r2SCAN+U gives As2 Cr1 Na1 O7 in C2 a pressure coefficient of the band gap dE_g/dP of 26.4 meV/GPa, a calculated band gap volume deformation potential of -3.06 eV, a calculated direct-gap volume deformation potential aV of -3.10 eV, a log-log slope of magnetic moment versus volume of 0.10 and an inverse volume compressibility of 116 GPa.
r2SCAN+rVV10 predicts that sulfuryl chloride in Fdd2 has a pressure coefficient of the band gap dE_g/dP of -0.5 meV/GPa, a calculated band gap volume deformation potential of 0.01 eV, a calculated direct-gap volume deformation potential aV of 0.00 eV and an inverse volume compressibility of 10.4 GPa.
r2SCAN+U predicts that strontium nickel tantalum oxide (Sr4NiTaO8) in Cmmm has a pressure coefficient of the band gap dE_g/dP of -0.4 meV/GPa, a calculated band gap volume deformation potential of 0.05 eV, a calculated direct-gap volume deformation potential aV of 0.05 eV, a log-log slope of magnetic moment versus volume of 1.16 and an inverse volume compressibility of 128 GPa.
r2SCAN+U predicts that Ba1 Mn1 O7 P2 in P21/c has a pressure coefficient of the band gap dE_g/dP of -14.7 meV/GPa, a calculated band gap volume deformation potential of 0.87 eV, a calculated direct-gap volume deformation potential aV of 0.64 eV, a log-log slope of magnetic moment versus volume of 0.02 and an inverse volume compressibility of 59.0 GPa.
DFT (r2SCAN) predicts that RbCr2PaO8 in C2/m has a pressure coefficient of the band gap dE_g/dP of -3.4 meV/GPa, a calculated band gap volume deformation potential of 0.08 eV, a calculated direct-gap volume deformation potential aV of -0.03 eV, a log-log slope of magnetic moment versus volume of 0.02 and an inverse volume compressibility of 23.2 GPa.
DFT (r2SCAN) predicts that strontium indium rhodium oxide (Sr2InRh3O8) in R3m has a pressure coefficient of the band gap dE_g/dP of 7.7 meV/GPa, a calculated band gap volume deformation potential of -0.98 eV, a calculated direct-gap volume deformation potential aV of -0.98 eV and an inverse volume compressibility of 126 GPa.
DFT (r2SCAN) predicts that 24R-silicon carbide has a pressure coefficient of the band gap dE_g/dP of -0.9 meV/GPa, a calculated band gap volume deformation potential of 0.20 eV, a calculated direct-gap volume deformation potential aV of 0.03 eV and an inverse volume compressibility of 228 GPa. When SiC (3C, F-43m) is measured, the pressure slope of the gap is -3.4 meV/GPa (indirect gap, linear coefficient, optical absorption). When SiC (phase not stated) is measured, the bulk modulus is 227 GPa.
DFT (r2SCAN) predicts that potassium vanadium oxide (K2V8O21) in C2/m has a pressure coefficient of the band gap dE_g/dP of -15.8 meV/GPa, a calculated band gap volume deformation potential of 1.00 eV, a calculated direct-gap volume deformation potential aV of 0.38 eV and an inverse volume compressibility of 62.9 GPa.
DFT (r2SCAN) gives Ba9 Ge4 O1 in I4/m a pressure coefficient of the band gap dE_g/dP of 45.3 meV/GPa, a calculated band gap volume deformation potential of -1.19 eV, a calculated direct-gap volume deformation potential aV of 0.69 eV and an inverse volume compressibility of 26.3 GPa.
r2SCAN+rVV10 predicts that selenium monosulfide in C2 has a pressure coefficient of the band gap dE_g/dP of 18.5 meV/GPa, a calculated band gap volume deformation potential of -0.23 eV, a calculated direct-gap volume deformation potential aV of -0.29 eV and an inverse volume compressibility of 12.7 GPa.
r2SCAN+rVV10 gives YSbS3 in P21/m a pressure coefficient of the band gap dE_g/dP of -5.4 meV/GPa, a calculated band gap volume deformation potential of 0.34 eV, a calculated direct-gap volume deformation potential aV of -0.59 eV and an inverse volume compressibility of 62.0 GPa.
DFT (r2SCAN) predicts that barium strontium silicide (BaSrSi) in P4/nmm has a pressure coefficient of the band gap dE_g/dP of -81.2 meV/GPa, a calculated band gap volume deformation potential of 2.10 eV, a calculated direct-gap volume deformation potential aV of 2.10 eV and an inverse volume compressibility of 25.9 GPa.
r2SCAN+U gives iron oxide (Fe7O8) in P-1 a pressure coefficient of the band gap dE_g/dP of -7.9 meV/GPa, a calculated band gap volume deformation potential of 1.22 eV, a calculated direct-gap volume deformation potential aV of 0.81 eV, a log-log slope of magnetic moment versus volume of 0.09 and an inverse volume compressibility of 155 GPa.
r2SCAN+U gives indium chromium vanadium oxide (In2CrVO6) in R3 a pressure coefficient of the band gap dE_g/dP of -6.6 meV/GPa, a calculated band gap volume deformation potential of 1.26 eV, a calculated direct-gap volume deformation potential aV of 1.44 eV, a log-log slope of magnetic moment versus volume of 0.16 and an inverse volume compressibility of 191 GPa.
DFT (r2SCAN) predicts that Mg1 Na2 O4 Si1 in Pc has a pressure coefficient of the band gap dE_g/dP of 73.2 meV/GPa, a calculated band gap volume deformation potential of -5.78 eV, a calculated direct-gap volume deformation potential aV of -5.93 eV and an inverse volume compressibility of 79.1 GPa.
DFT (r2SCAN) gives KGdP4O12 in P21 a pressure coefficient of the band gap dE_g/dP of 111 meV/GPa, a calculated band gap volume deformation potential of -5.75 eV, a calculated direct-gap volume deformation potential aV of -5.70 eV, a log-log slope of magnetic moment versus volume of 0.00 and an inverse volume compressibility of 51.9 GPa.
r2SCAN+rVV10 predicts that C16H11OCl in P1 has a pressure coefficient of the band gap dE_g/dP of -124 meV/GPa, a calculated band gap volume deformation potential of 1.44 eV, a calculated direct-gap volume deformation potential aV of 1.44 eV and an inverse volume compressibility of 11.7 GPa.
r2SCAN+rVV10 gives As4 Ba3 P2 Sr3 in P-62m a pressure coefficient of the band gap dE_g/dP of 12.6 meV/GPa, a calculated band gap volume deformation potential of -0.53 eV, a calculated direct-gap volume deformation potential aV of 0.43 eV and an inverse volume compressibility of 42.1 GPa.
DFT (r2SCAN) gives Ba3 Ca2 N6 Si2 in C2/c a pressure coefficient of the band gap dE_g/dP of 34.0 meV/GPa, a calculated band gap volume deformation potential of -2.81 eV, a calculated direct-gap volume deformation potential aV of -3.07 eV and an inverse volume compressibility of 82.6 GPa.
r2SCAN+U predicts that cobalt carbonate in Cmcm has a pressure coefficient of the band gap dE_g/dP of -0.9 meV/GPa, a calculated band gap volume deformation potential of 0.10 eV, a calculated direct-gap volume deformation potential aV of 0.01 eV, a log-log slope of magnetic moment versus volume of 0.05 and an inverse volume compressibility of 116 GPa. Experimentally, CoCO3 (calcite structure, R-3c) has a bulk modulus of 125 GPa (powder, 300 K, high-pressure energy-dispersive XRD).
r2SCAN+U predicts that MnCrO3 in P-1 has a pressure coefficient of the band gap dE_g/dP of -2.7 meV/GPa, a calculated band gap volume deformation potential of 0.55 eV, a calculated direct-gap volume deformation potential aV of 0.36 eV, a log-log slope of magnetic moment versus volume of 0.28 and an inverse volume compressibility of 199 GPa.
DFT (r2SCAN) gives Sr2Sc2(B2O5)(BO3)2 in P-1 a pressure coefficient of the band gap dE_g/dP of 27.9 meV/GPa, a calculated band gap volume deformation potential of -2.86 eV, a calculated direct-gap volume deformation potential aV of -3.79 eV and an inverse volume compressibility of 103 GPa.
r2SCAN+rVV10 gives C10H8BrNO2 in P-1 a pressure coefficient of the band gap dE_g/dP of -152 meV/GPa, a calculated band gap volume deformation potential of 2.05 eV, a calculated direct-gap volume deformation potential aV of 2.03 eV and an inverse volume compressibility of 13.5 GPa.
r2SCAN+U gives strontium bismuth chromium oxide (Sr2BiCrO6) in C2/m a pressure coefficient of the band gap dE_g/dP of 9.3 meV/GPa, a calculated band gap volume deformation potential of -1.39 eV, a calculated direct-gap volume deformation potential aV of -1.90 eV, a log-log slope of magnetic moment versus volume of 0.13 and an inverse volume compressibility of 149 GPa.
r2SCAN+rVV10 predicts that C16H18N2O9 in P1 has a pressure coefficient of the band gap dE_g/dP of -282 meV/GPa, a calculated band gap volume deformation potential of 4.07 eV, a calculated direct-gap volume deformation potential aV of 3.18 eV and an inverse volume compressibility of 14.5 GPa.
DFT (r2SCAN) gives Ruddlesden-Popper barium orthoplumbate a pressure coefficient of the band gap dE_g/dP of 29.8 meV/GPa, a calculated band gap volume deformation potential of -2.88 eV, a calculated direct-gap volume deformation potential aV of -5.29 eV and an inverse volume compressibility of 96.7 GPa.
r2SCAN+rVV10 predicts that Zn3In2Se6 in R3 has a pressure coefficient of the band gap dE_g/dP of 33.6 meV/GPa, a calculated band gap volume deformation potential of -1.56 eV, a calculated direct-gap volume deformation potential aV of -1.56 eV and an inverse volume compressibility of 46.4 GPa.
r2SCAN+rVV10 predicts that Br2 Ce1 S2 in C2/m has a pressure coefficient of the band gap dE_g/dP of 12.3 meV/GPa, a calculated band gap volume deformation potential of -0.17 eV, a calculated direct-gap volume deformation potential aV of -0.19 eV and an inverse volume compressibility of 13.7 GPa.
r2SCAN+rVV10 predicts that In3AsTe3 in Cm has a pressure coefficient of the band gap dE_g/dP of 109 meV/GPa, a calculated band gap volume deformation potential of -3.59 eV, a calculated direct-gap volume deformation potential aV of -3.59 eV and an inverse volume compressibility of 33.1 GPa.
DFT (r2SCAN) predicts that zinc chromate in C2/m has a pressure coefficient of the band gap dE_g/dP of -8.7 meV/GPa, a calculated band gap volume deformation potential of 0.96 eV, a calculated direct-gap volume deformation potential aV of 0.96 eV and an inverse volume compressibility of 110 GPa.
DFT (r2SCAN) gives BaCaRu2O8 in R-3 a pressure coefficient of the band gap dE_g/dP of -9.1 meV/GPa, a calculated band gap volume deformation potential of 0.43 eV, a calculated direct-gap volume deformation potential aV of 0.43 eV, a log-log slope of magnetic moment versus volume of 0.06 and an inverse volume compressibility of 46.8 GPa.
r2SCAN+U gives Fe2F5·2H2O in C2/c a pressure coefficient of the band gap dE_g/dP of -34.0 meV/GPa, a calculated band gap volume deformation potential of 1.89 eV, a calculated direct-gap volume deformation potential aV of 1.90 eV, a log-log slope of magnetic moment versus volume of 0.02 and an inverse volume compressibility of 55.5 GPa.